Calculated properties

zircon-type ytterbium arsenate; HSE06+BSE; binding energy of the lowest Q = 0 exciton 0.770 eV; refractive index n at 589 nm with electron-hole interaction 1.906
orthorhombic W2VTaS8 (Imm2); PBEsol; net magnetization 0.08 μ_B/atom
monoclinic AlBiO3 (C2/m), -1% biaxial strain in the (001) plane; PBEsol; conduction-band effective mass 0.73 m₀
orthorhombic Pt5Zn3 (Cmmm); LDA (remark: doubtful: it includes the strain energy of another functional's geometry); ΔH_f -0.42 eV/atom
tetragonal Sc6In2ON (P4/mmm); WC (remark: doubtful: it includes the strain energy of another functional's geometry); ΔH_f -1.42 eV/atom
GeH2Br2 (C2/m), on the lattice of GeH2Cl2; LDA (remark: doubtful: it relaxed to a cell whose proportions differ from the given one's by over 8%); conduction-band effective mass 0.34 m₀
orthorhombic MoTi2C (Cmcm); PBEsol; ΔH_f -0.34 eV/atom
ZnGaF5 (Immm), +3% uniaxial strain along [100], other dimensions held; PBEsol; calculated lowest direct band-gap energy E_dir 3.842 eV
YTi2N3 (I4/mmm), -1% biaxial strain in the (001) plane; r2SCAN; ε_⊥ (normal to the (001) plane) 0.543 %
monoclinic ordered PbMg0.5Cd0.5SnSe3 (C2), -1% biaxial strain in the (010) plane; HSE06; maximum first-shell Se–neighbour separation r_max 3.201 Å; ε_⊥ (normal to the (010) plane) 0.807 %
cubic FeCu7 (Fm-3m); r2SCAN+rVV10 (remark: not the ground state); atomic volume 11.5 Å³ per atom
chalcopyrite cadmium tin arsenide; PBEsol; unit-cell parameter a 6.109 Å; length of lattice vector c 12.01 Å; density 5.644 g/cm³; average nearest-neighbor distance ⟨d_NN⟩ 2.628 Å; shortest Cd–neighbor distance in the first coordination shell 2.636 Å; maximum first-shell Cd–neighbour separation r_max 2.636 Å; vs observed: a = 6.089, c = 11.925 Å (chalcopyrite, 298 K), density = 5.72 g/cm³ (chalcopyrite)
cubic Lu3ScSb4 (Pm-3m); r2SCAN+rVV10 (remark: doubtful); optical constant k at λ = 589 nm 1.749
tetragonal USeAs (P4/nmm); r2SCAN; atomic volume 23.2 Å³ per atom; vs observed: volume = 22.11 Å³/atom (diffraction)
tetragonal La2Ir3RhGe4 (P-4m2); PET-OMat-S (machine-learned potential); shear modulus (VRH average) 46.91 GPa; E_VRH 126.6 GPa; C11 193.0 GPa; C12 104.7 GPa; C13 114.8 GPa; C33 205.0 GPa
orthorhombic Cu3Co2PtNi2 (Fmmm); PBEsol; atomic volume 11.5 Å³ per atom
monoclinic Pb3Zn4S7 (Cm); r2SCAN; hole effective mass (harmonic mean over directions) 1.154 m₀
NaCuGa2Te4 (I-42m); r2SCAN; calculated energy band gap 0.22 eV
orthorhombic TaWIrCo5 (Amm2); r2SCAN+rVV10; atomic volume 12.0 Å³ per atom
rhombohedral Mn2MoN (R3m), +2% biaxial strain in the (11-20) plane, other dimensions held; CHGNet 0.3.0 (machine-learned potential); total energy per atom referenced to zero strain 9.068 meV atom⁻¹; half-trace of the in-plane stress tensor (compression negative) 6.870 GPa
tetragonal Sr4Mg5La (P4/mmm); MACE-MPA-0 (machine-learned potential); minimum optical phonon frequency ω_min at the Γ point (imaginary modes negative) 38.20 cm-1
tetragonal K2CaTa2O7 (I4/mmm); LDA; ΔH_f -3.04 eV/atom
monoclinic C4O2S4 (P21/c); LDA; conduction-band effective mass 1.73 m₀
trigonal ordered Ga0.75Al0.25Te0.25Se0.75 (P3m1), +1% biaxial strain in the (0001) plane; r2SCANh; calculated lowest direct band-gap energy E_dir 1.285 eV